{"compound": "trigonal BaAlGeH", "space_group": "P3m1, #156", "method": "r2SCANh", "volume [Å³/atom]": 21, "measured": "volume = 21.32 Å³/atom (300 K, diffraction)"}